Task: estimate the LDA result for a neutral S_Zr center in a sheet of ZrS2 (36-atom supercell).
Answer: height difference Δz between the highest and lowest atoms 2.931 Å, mean radial shift ⟨Δr⟩ of the defect's first neighbours (negative if inward) -0.097 Å and largest host-atom relaxation distance 0.189 Å

Task: estimate the r2SCAN result for TaNb2P3 [P-6m2, no. 187].
Answer: volume per atom 15.9 Å³/atom

Q: What does PET-OMat-S (machine-learned potential) give for TiCo6Si5Ge [P-6m2]?
A: The Hill-averaged shear modulus G_H is 125.9 GPa, the Hill-averaged Young's modulus is 311.8 GPa, the maximum zone-centre vibrational frequency of the computational cell is 483.4 1/cm, the E_mix (ref. TiCo6Ge6 and TiCo6Si6, both P6/mmm) is 7.897 meV/atom, the isotropic Poisson ratio (VRH) is 0.238 and the polycrystalline longitudinal elastic wave velocity v_l is 7.469 km s⁻¹.

Task: estimate the PBE result for the (001) face of ordered Hf0.5Zr0.5O2 [P2_1, no. 4] (t_film = 10.6 Å) (remark: doubtful: the cells may differ in a second way, such as a distortion that only some of them made, so their differences needn't come from the stated change).
Answer: surface formation energy 2.29 J/m²

Task: estimate the r2SCAN result for a (110)-oriented film of ordered Ta0.5Nb0.5Tc (thickness t ≈ 9 Å).
Answer: computed energy gap 0.00 eV

Q: What does LDA give for the (100) face of matlockite PbFCl [P4/nmm, no. 129] (t_film = 8.0 Å)?
A: The surface formation energy is 0.42 J/m².

Task: estimate the PBE+D3(BJ) result for an atomically thin sheet of TaMoSe4 [Pmmn, no. 59] (1 ML).
Answer: E_vac − E_F 5.37 eV

Q: What does PBEsol give for the (001) face of NbS2 [P4_2/mnm, no. 136] (t_film = 4.9 Å)?
A: The density of states within about 0.2 eV of the Fermi energy is 0.488 states/eV per atom.

Q: What does r2SCAN give for an Au_Mg center in akimotoite (MgSiO3) (1/14 substitution)?
A: The cell spin magnetic moment is 1 μ_B and the maximum local spin moment is 0.455 μ_B.

Task: estimate the PBEsol result for a neutral V_Zn center (next to 4 S) in HgZnSSe [R3m, no. 160] (48-atom supercell, elemental reference states).
Answer: defect formation enthalpy ΔH_f 3.10 eV

Task: estimate the PBEsol result for a Co_Fe center in FeNiB2 [Amm2, no. 38] (Co doping level: 25%).
Answer: cell length a 2.995 Å, unit cell dimension b 2.851 Å, c-axis lattice parameter 7.259 Å, average nearest-neighbor distance at the 7-coordinate dopant site 2.114 Å and change in average atomic volume -0.186 %

Task: estimate the rVV10 result for an I_Se center (site 2 of 4) in NbW3Se8 [P-6m2, no. 187] (1/24 substitution).
Answer: substitution energy E_sub 1.35 eV

Q: What does PBE+D3(BJ) give for Ga substituting for W (site 1 of 4) in W4SSe7 [P3m1] (1 in 12)?
A: The computed energy separation between the highest filled and lowest empty states is 0.000 eV.

Task: estimate the LDA result for the (110) face of zincblende ZnSe [F-43m, no. 216] (t_film = 7.9 Å).
Answer: IP 5.82 eV
As measured, it has an ionisation energy of 6.82 eV ((110) face).

Task: estimate the PBE result for the (11-20) face of MnTiAsSb [P3m1, no. 156] (t_film = 5.6 Å).
Answer: E_vac − E_F 4.35 eV

Task: estimate the PBE result for a neutral Na interstitial in NaLiTaNbO6 [C2] (30-atom cell, from the pure elements).
Answer: defect formation enthalpy ΔH_f 0.49 eV

Q: What does PBEsol give for the (100) surface of AuCu2Sn [Ama2] (8.7 Å film)?
A: The average nearest-neighbor distance is 2.623 Å, the film thickness (nucleus to nucleus) is 6.879 Å and the minimum interatomic distance is 2.534 Å.

Q: What does r2SCAN give for a Pb_Ga center (6-fold site) in GaAlO3 [Cm, no. 8] (1/6 substitution)?
A: The cell spin magnetic moment is 1 μ_B and the maximum local spin moment is 0.151 μ_B.

Q: What does PBEsol give for a Cd_In center in Pt5InP [P4/mmm, no. 123] (1/4 substitution)?
A: The substitution energy E_sub is 0.58 eV.

Task: estimate the PBE result for the (001) face of MgNb2O5 [Cmcm, no. 63] (t_film = 4.9 Å).
Answer: IP 5.21 eV

Task: estimate the PBE result for Sc2AlRu3 [P-3m1].
Answer: density of states within about 0.4 eV of the Fermi energy 0.862 states/eV per atom, Hill-averaged shear modulus G_H 62.55 GPa, Hill-averaged Young's modulus 165.9 GPa, maximum zone-centre vibrational frequency of the computational cell 276.1 1/cm, Drude plasma energy ħω_p averaged over directions 4.528 eV and ħω_p,ab 4.538 eV

Q: What does PBE give for the (11-20) face of Ag2Cu2Al [R3m, no. 160] (t_film = 4.2 Å)?
A: The E_vac − E_F is 4.42 eV.

Task: estimate the SCAN result for the (11-20) surface of Cs2ClI [R-3m] (10.0 Å film) (remark: doubtful: it includes the strain energy of another functional's geometry).
Answer: surface formation energy 0.17 J/m²

Task: estimate the SevenNet-0 (machine-learned potential) result for a neutral V_Si center (site 3 of 3) in Hf2Si3C5 [P3m1, no. 156] (30-atom supercell, elemental reference states).
Answer: defect formation enthalpy ΔH_f 8.40 eV